Compound  Symmetry  System  expt.  Method  Cell volume per atom [Å³/atom]
Rh2CdGe3  Fmm2  -  -  PET-MAD-S 1.6 (machine-learned potential)  16.6
Ba1 O4 Ru1 Sr1  No. 107  -1% (001) biaxial strain  -  PBE  14.8
hexagonal NbSi₂  -  -  volume 14.60 Å³/atom (diffraction)  PBE  14.7
Al3 In3 N4 Sb2  No. 156  -  -  PET-OMAD-S (machine-learned potential)  17.8
C1 Si3  No. 115  external pressure of 6 GPa  -  PBE  14.2
Al1 Ti2 Zr3  No. 155  -  -  PBEsol  19.4
Cu1 Ga1 Si1  No. 129  -4.5% (001) biaxial strain  -  PET-MAD-S 1.6 (machine-learned potential)  15.3
NaI  Fm-3m  at 3 GPa  NaI (Fm-3m) at ambient pressure: volume 33.90 Å³/atom (diffraction)  r2SCAN  29.5
In3Al3N4As2  P3m1  -  -  PBE+D3(BJ)  15.6
Al1 La1 O6 Sc2  No. 155  -  -  MACE-MPA-0 (machine-learned potential)  12.7
Bi1 Ni2 Sn1  No. 187  -  -  r2SCAN  18.0
Ge1 O8 Si2 Sn1  No. 5  -  -  MACE-MPA-0 (machine-learned potential)  16.8